IrPd8Au3Sn12 (P2/m) / DFT (r2SCAN) / net magnetization 0.00 μB/atom
tetragonal NaLiSr4Co16Al12Si4 (P4mm, #99) / DFT (r2SCAN) / net magnetization 0.00 μB/atom
rhombohedral Co2TcO4(OH)3 (R-3, #148) / r2SCAN+U+rVV10 / formation energy per atom -1.31 eV/atom
orthorhombic LiFeVO4 (Cmcm, #63) / a search for hops corrected in HSE06 (with a learned potential, which alone relaxed some or all structures) / Li vacancy migration barrier along the lowest-energy path (HSE06) 1.36 eV
trigonal Mg2Ni2Ta2O9 (P-3c1, #165) / hybrid DFT (HSE06) / formation energy per atom -2.55 eV/atom
orthorhombic Ta2FeCoSiSb (Pmn2_1, #31) / r2SCAN+rVV10 / net magnetization 0.00 μB/atom
monoclinic Rb2BeSiTe2Se2 (C2/c, #15) / DFT-PBEsol / calculated direct gap E_g^dir 1.96 eV
alpha-PtO2 (P-3m1) / hybrid DFT (HSE06) / calculated energy gap 3.02 eV [experiment: PtO2 (P-3m1): band gap = 1.8 eV (nanostructure, quoted from Jin et al.)]
RbAgGaAlS4 (C2/c) / r2SCANh / calculated energy gap 2.95 eV
Ba3Ga2C12 (P-6m2) / r2SCAN+rVV10 / formation energy per atom -0.25 eV/atom
monoclinic RaTe3O9 (P2_1/m, #11) / hybrid DFT (HSE06) / formation energy per atom -1.27 eV/atom
marcasite FeS2 / DFT (r2SCAN) / volume per atom 13.5 Å³ per atom [experiment: volume = 13.61 Å³/atom (diffraction)]